Computed values

crystal & symmetry & theory & volume [Å³/atom] & lab value \\
\hline
Sr(OH)Cl·H$_2$O & Cm, #8 & r²SCAN+rVV10 & 14 & - \\
double perovskite Pb$_2$MgTeO$_6$ & R$\bar{3}$, #148 & r²SCAN & 13 & Pb2MgTeO6 (Fm-3m): volume = 12.72 Å³/atom (diffraction) \\
NaPF6 & P21/c & r²SCAN & 13 & NaPF6 (Fm-3m): volume = 13.79 Å³/atom (diffraction) \\
Cs$_2$FeO(PO$_4$) & P2$_1$/m, #11 & r²SCAN+U & 20 & - \\
Mn$_2$Rh$_2$Al & I4/mmm, #139 & r²SCAN & 14 & - \\
LiLa$_2$NTe$_2$ & Ibam, #72 & PBE & 30 & - \\
BPS$_3$ & P2$_1$2$_1$2$_1$, #19 & r²SCAN+rVV10 & 23 & - \\
K$_2$TiF$_5$ & Pmmm, #47 & r²SCAN+U & 18 & - \\